First-principles data

At the HSE06+D3(BJ) level, TiSe3 (space group P21/m) shows a volume of 20.0 Å³/atom.
According to PET-MAD-S 1.6 (machine-learned potential), Hg2Mg2Se3Te (space group P-4m2) has a volume of 29.4 Å³/atom.
Experimentally, PbNb2O6 (R3m) has a volume of 13.62 Å³/atom (diffraction). At the LDA+U level, PbNb2O6 (space group C2/m) shows a volume of 14.4 Å³/atom.
At the AM05 level, Cs2LiTlCl6 (space group Fm-3m) (+1% biaxial strain parallel to (001)) shows a volume of 29.1 Å³/atom.
According to r²SCAN+D3(BJ), TaMoSSe3 (space group P3m1) has a volume of 20.6 Å³/atom.
At the r²SCAN+rVV10 level, AuTlBr4 (space group C2/m) (-1.5% biaxial strain parallel to (010)) shows a volume of 31.7 Å³/atom.
At the DFT-r2SCAN level, AgBSe2 (space group C2/m) shows a volume of 20.4 Å³/atom.
At the r²SCAN+SOC level, V6Pd2CuAu (space group Amm2) shows a volume of 13.8 Å³/atom.